Computed values

When Ba2 O9 Sn2 Sr1 Ti1 [P-3m1, No. 164] is calculated with r²SCAN (remark: doubtful), the directional harmonic mean hole mass ⟨1/m_h*⟩⁻¹ is 1.112 m_0. When Ba1 Ni1 S4 Sr2 [C2/c, No. 15] is calculated with GAM (remark: not the ground state), the highest spin moment of any atom is 1.046 Bohr magnetons. We ran PBEsol+DMFT on Al1 O2 Pd1 [R-3m, No. 166] and found that its long-time d-shell moment in the paramagnet (maximum over sites) is 0.075 Bohr magnetons, its largest instantaneous d-shell magnetic moment is 0.879 Bohr magnetons and its QP mass enhancement is 1.242. We ran PET-OMat-S (machine-learned potential) on TiTe (titanium(II) telluride) [Pnma, No. 62] and found that its mean atomic volume is 21.6 Å3/atom. As measured, TiTe (P63/mmc) has a volume of 20.34 Å³/atom (diffraction). We ran PBEsol on BaCaNb2O6 [Fm-3m] (at 7.5 GPa) and found that its lowest optical phonon frequency at Γ (imaginary shown as negative) is -127.6 cm^-1. We ran HSE06 on Ca1 Ge1 Te2 [R-3m, No. 166] (under 4 GPa) and found that its theoretical E_g is 2.01 eV. We ran PET-MAD-S 1.6 (machine-learned potential) on Al3 Ta4 [P6/mmm, No. 191] and found that its lowest optical phonon frequency at Γ (imaginary shown as negative) is 90.79 cm^-1. We ran PET-OMat-S (machine-learned potential) on Ag1 Cd1 Cu1 Se4 Si1 [I-4, No. 82] (remark: without LO-TO splitting) and found that its ω_max(Γ) is 383 cm^-1.